DFT results

Ge2Bi2SeTe4 (Cm) (+2% biaxial strain in the (001) plane) was studied in HSE06@PBE, where its calculated direct gap Eg,dir equals 0.504 eV.
Within MS2, ScGa2AlO6 (R3, rhombohedral) (-2.25% biaxial strain parallel to (0001)) is found to have a calculated direct gap Eg,dir of 4.865 eV.
LiAgTa2O6 (R32, rhombohedral) (-1.5% biaxial strain parallel to (0001)) was studied in HSE06@PBE, where its calculated direct gap Eg,dir equals 3.882 eV.
In the lab, unstrained HfSe2 (1T, P-3m1) shows a smallest direct gap of 2.02 eV (reflectivity). Within HSE06@PBE, 1T-HfSe2 (+3% biaxial strain parallel to (0001)) is found to have a calculated direct gap Eg,dir of 2.098 eV.